According to rVV10, MgZnPb2Br8 in No. 12 (-3% uniaxial strain along [010]) has a volume per atom of 30.4 Å³ per atom.
At the PBEsol level, NbRu3RhAl3 in Amm2 shows a lowest zone-center optical phonon frequency (negative if imaginary) of 153.5 1/cm, an EPC constant λ of 0.176 and a 300 K electron mean free path of 14.63 nm.
According to PBEsol, Sr2IrZn in No. 38 has an enthalpy of formation of -0.21 eV/atom.
According to PET-MAD-S 1.6 (machine-learned potential), Ti3WRu4 in Pmmm has a modulus of rigidity (Hill average) of 83.90 GPa, an isotropic Young's modulus in the Voigt–Reuss–Hill (VRH) scheme of 217.1 GPa, a Poisson's ratio (Voigt–Reuss–Hill average) of 0.294, a longitudinal acoustic velocity (polycrystalline average) of 5.278 km/s, a polycrystalline transverse sound velocity of 2.851 km/s and an elastic Debye temperature θD of 386.6 K.
According to r2SCAN, HfZrN2 in P4/mmm has an intrinsic resistivity at 300 K of 15.0 μΩ·cm.
At the PBEsol level, Fr2AsIBr4 in I4mm (remark: without LO-TO splitting) shows a highest Γ-point phonon frequency of 226 1/cm.
At the HISS level, Nb3W2Al in No. 123 (on the lattice of V3W2Al) shows a calculated bandgap of 0.00 eV.
According to r2SCAN, Y10CuAu in No. 139 (on the lattice of La10CuAu) has a mean distance to the closest neighbouring atom of 3.418 Å and an average distance from the Y site to the atoms in its nearest-neighbour shell of 3.665 Å.
According to MACE-MPA-0 (machine-learned potential), HfRuCuSi2 in I-4m2 (+2.25% biaxial strain in the (001) plane, other dimensions held) has a total energy per atom referenced to zero strain of 15.63 meV per atom and a direction-averaged in-plane stress σip (positive for tension) of 7.073 GPa.
At the LDA level, Cu2CdSnSSe3 in No. 8 (+3% uniaxial strain along [010]) shows a lowest zone-center optical phonon frequency (negative if imaginary) of 50.55 1/cm.
According to r2SCAN+SOC, LuY4 in No. 87 (on the lattice of LaY4) has a calculated bandgap of 0.00 eV.
At the PET-OMat-S (machine-learned potential) level, ZrMn2 in No. 139 (remark: without LO-TO splitting) shows a highest Γ-point phonon frequency of 259 1/cm.
According to PBEsol, SrMgAg2 in No. 166 has an enthalpy of formation of -0.24 eV/atom.
At the PET-MAD-S 1.6 (machine-learned potential) level, L12 TaCo3 in Pm-3m (+1.6% biaxial strain in the (111) plane) shows a lowest zone-center optical phonon frequency (negative if imaginary) of 166.6 1/cm.
According to r2SCAN, Mg2Pt6B in No. 225 has an EPC constant λ of 0.224 and a 300 K electron mean free path of 8.997 nm.
According to TASK, Na2AgBi in No. 63 has a harmonic mean of the directional hole effective masses of 0.574 m_e.
As measured, CsPbCO3F (P-6m2) has a volume of 18.35 Å³/atom (293 K, diffraction). According to r2SCAN, CsPbCO3F in No. 187 has a volume per atom of 18.1 Å³ per atom.
At the LDA level, Ge3Se5O in No. 1 shows an electron effective mass of 0.55 m_e.
At the PBEsol level, SrCaHf2N4 in No. 99 (-0.8% biaxial strain in the (001) plane) shows a total energy per atom referenced to zero strain of 1.334 meV per atom and a direction-averaged in-plane stress σip (positive for tension) of -1.682 GPa.
At the HSE06 level, ZnSiPSb in I212121 shows a calculated bandgap of 1.10 eV.
According to r2SCAN+SOC, Ru5Al in No. 189 has a volume per atom of 13.6 Å³ per atom.
According to HSE06, Y6C2NO3 in No. 12 (at 4 GPa) has an average DOS within approximately ±0.4 eV of the Fermi level of 0.117 states/eV per atom.
In the lab, Al0.6Ga0.4N (alloy, wurtzite, P63mc) shows a band gap of 4.72 eV (film, 295 K, optical transmission). At the HSE06 level, Ga2Al3N5 in No. 44 (at 10 GPa) shows a calculated bandgap of 4.52 eV.
At the HSE06 level, Cs2SF4Cl2 in No. 87 shows a calculated direct gap Eg,dir of 3.064 eV.